Within PET-MAD-S 1.6 (machine-learned potential), Sn2GeSi (P3m1) (remark: without LO-TO splitting) is found to have a top optical phonon of 336 cm-1.

Mg6STe5 (Cm) was studied in PET-OMat-S (machine-learned potential) (remark: without LO-TO splitting), where its top optical phonon equals 314 cm-1.

rutile tin dioxide was studied in rigid-ion Morse (force field) (remark: without LO-TO splitting), where its top optical phonon equals 857 cm-1. Measurements on SnO2 (P42/mnm) find a highest zone-centre phonon of 777 cm⁻¹ (rutile, single crystal, B2g mode).

Within optB88-vdW, KNbO3 (potassium niobate) (Amm2, No. 38) (remark: without LO-TO splitting) is found to have a top optical phonon of 575 cm-1. Experiment gives KNbO3 (Amm2) a highest zone-centre phonon of 602 cm⁻¹ (orthorhombic perovskite, ceramic, 300 K, Raman scattering).

In2Al2GaSb5 (C2) was studied in PET-OMat-S (machine-learned potential) (remark: without LO-TO splitting), where its top optical phonon equals 290 cm-1.

B3 aluminum phosphide was studied in DFT-PBE (remark: without LO-TO splitting), where its top optical phonon equals 426 cm-1. Experimentally, it has a zone-centre TO phonon of 54.6 meV (300 K).

Within optB88-vdW, Se (selenium) (P3121, No. 152) (remark: without LO-TO splitting) is found to have a top optical phonon of 196 cm-1. In the lab, it shows a highest zone-centre phonon of 233 cm⁻¹ (trigonal, vibrational spectroscopy).

Within rigid-ion Morse (force field), ZrGeO4 (zirconium germanate) (Cmmm, No. 65) (remark: without LO-TO splitting) is found to have a top optical phonon of 956 cm-1. In experiments on ZrGeO4 (I41/a), the highest zone-centre phonon is 802 cm⁻¹ (powder, Raman spectroscopy).

marcasite-type iron diselenide (-1% biaxial strain in the (010) plane) was studied in SevenNet-l3i5 (machine-learned potential) (remark: without LO-TO splitting), where its top optical phonon equals 319 cm-1.

Within RPBE, GaSb (gallium antimonide) (I-4m2, No. 119) (-2.25% uniaxial strain along [110]) (remark: without LO-TO splitting) is found to have a top optical phonon of 127 cm-1. Measurements on GaSb (F-43m) find a highest zone-centre phonon of 226 cm⁻¹ (by Raman scattering, on a bulk sample).

Within DFT-PBEsol, RbO3Cl (P21/m) (on the lattice of KO3Cl) (remark: without LO-TO splitting) is found to have a top optical phonon of 945 cm-1.

Within PET-OMAD-S (machine-learned potential), BiSb (bismuth antimonide) (R3m, No. 160) (remark: without LO-TO splitting) is found to have a top optical phonon of 117 cm-1.